Calculated properties

## rhombohedral V3MoO6 (space group No. 146)
hybrid DFT (HSE06) results
bulk modulus in HSE06: 225 GPa
shear modulus in HSE06: 74 GPa
Young's modulus in HSE06: 201 GPa

## orthorhombic Hg2SiO4 (space group No. 70)
HSE06+D3 results
bulk modulus in HSE06: 78 GPa
shear modulus in HSE06: 26 GPa
Young's modulus in HSE06: 70 GPa

## monoclinic Na3BiO4 (space group No. 13)
hybrid DFT (HSE06) results
bulk modulus in HSE06: 66 GPa
shear modulus in HSE06: 43 GPa
Young's modulus in HSE06: 106 GPa

## orthorhombic HoCuS2 (space group No. 62)
hybrid DFT (HSE06) results
bulk modulus in HSE06: 75 GPa
shear modulus in HSE06: 33 GPa
Young's modulus in HSE06: 86 GPa

## monoclinic Ba2Sn3O8 (space group No. 12)
hybrid DFT (HSE06) results
bulk modulus in HSE06: 107 GPa
shear modulus in HSE06: 39 GPa
Young's modulus in HSE06: 105 GPa

## Ba3Ta4O12 (space group Im-3m)
hybrid DFT (HSE06) results
bulk modulus in HSE06: 207 GPa
shear modulus in HSE06: 119 GPa
Young's modulus in HSE06: 299 GPa

## monoclinic indium(III) chloride (space group No. 12)
HSE06+D3 results
bulk modulus in HSE06: 17 GPa
shear modulus in HSE06: 9 GPa
Young's modulus in HSE06: 23 GPa

## orthorhombic MgHg2Se3 (space group No. 44)
hybrid DFT (HSE06) results
bulk modulus in HSE06: 50 GPa
shear modulus in HSE06: 17 GPa
Young's modulus in HSE06: 45 GPa

## tetragonal barium trisulfide (space group No. 113)
hybrid DFT (HSE06) results
bulk modulus in HSE06: 35 GPa
shear modulus in HSE06: 21 GPa
Young's modulus in HSE06: 53 GPa

## ikunolite (Bi4S3)
HSE06+D3 results
remark: relaxed again to a c axis 11% shorter than its try's
bulk modulus in HSE06: 48 GPa
shear modulus in HSE06: 23 GPa
Young's modulus in HSE06: 60 GPa

## triclinic Na4Ni5O10 (space group No. 2)
hybrid DFT (HSE06) results
bulk modulus in HSE06: 123 GPa
shear modulus in HSE06: 72 GPa
Young's modulus in HSE06: 180 GPa

## double perovskite Ca2ScTaO6
hybrid DFT (HSE06) results
bulk modulus in HSE06: 168 GPa
shear modulus in HSE06: 99 GPa
Young's modulus in HSE06: 249 GPa

## CuBC4N4 (space group P-43m)
hybrid DFT (HSE06) results
bulk modulus in HSE06: 56 GPa
shear modulus in HSE06: 9 GPa
Young's modulus in HSE06: 25 GPa

## InF3 (space group R-3c)
hybrid DFT (HSE06) results
remark: relaxed again to an a axis 6% longer than its try's
bulk modulus in HSE06: 16 GPa
shear modulus in HSE06: 22 GPa
Young's modulus in HSE06: 44 GPa

## Zn2SnGeN4 (space group Pmn21)
hybrid DFT (HSE06) results
bulk modulus in HSE06: 169 GPa
shear modulus in HSE06: 88 GPa
Young's modulus in HSE06: 224 GPa

## trigonal Sr5Ta4O15 (space group No. 164)
hybrid DFT (HSE06) results
bulk modulus in HSE06: 135 GPa
shear modulus in HSE06: 57 GPa
Young's modulus in HSE06: 150 GPa

## ZnIn2GeN4 (space group I-42m)
hybrid DFT (HSE06) results
bulk modulus in HSE06: 160 GPa
shear modulus in HSE06: 76 GPa
Young's modulus in HSE06: 197 GPa

## scheelite-type zirconium germanate
hybrid DFT (HSE06) results
bulk modulus in HSE06: 231 GPa
shear modulus in HSE06: 99 GPa
Young's modulus in HSE06: 260 GPa
experiment: bulk modulus = 238 GPa (high-pressure angle-dispersive powder X-ray diffraction)

## MgMnF6 (space group R-3)
hybrid DFT (HSE06) results
bulk modulus in HSE06: 26 GPa
shear modulus in HSE06: 35 GPa
Young's modulus in HSE06: 72 GPa

## spinel MgRh2O4
hybrid DFT (HSE06) results
bulk modulus in HSE06: 196 GPa
shear modulus in HSE06: 66 GPa
Young's modulus in HSE06: 178 GPa

## monoclinic HfSe2S (space group No. 11)
HSE06+D3 results
remark: relaxed again to a volume 9% smaller than its try's
bulk modulus in HSE06: 50 GPa
shear modulus in HSE06: 32 GPa
Young's modulus in HSE06: 79 GPa

## cuprite copper(I) oxide
hybrid DFT (HSE06) results
bulk modulus in HSE06: 113 GPa
shear modulus in HSE06: 11 GPa
Young's modulus in HSE06: 33 GPa
experiment: bulk modulus = 110 GPa (cuprite, low-temperature limit), shear modulus = 10.35 GPa (cuprite), Young's modulus = 30.12 GPa (cuprite)

## orthorhombic CaPb2O3 (space group No. 62)
hybrid DFT (HSE06) results
bulk modulus in HSE06: 24 GPa
shear modulus in HSE06: 16 GPa
Young's modulus in HSE06: 40 GPa

## RhSbSe (space group P213)
hybrid DFT (HSE06) results
bulk modulus in HSE06: 130 GPa
shear modulus in HSE06: 80 GPa
Young's modulus in HSE06: 200 GPa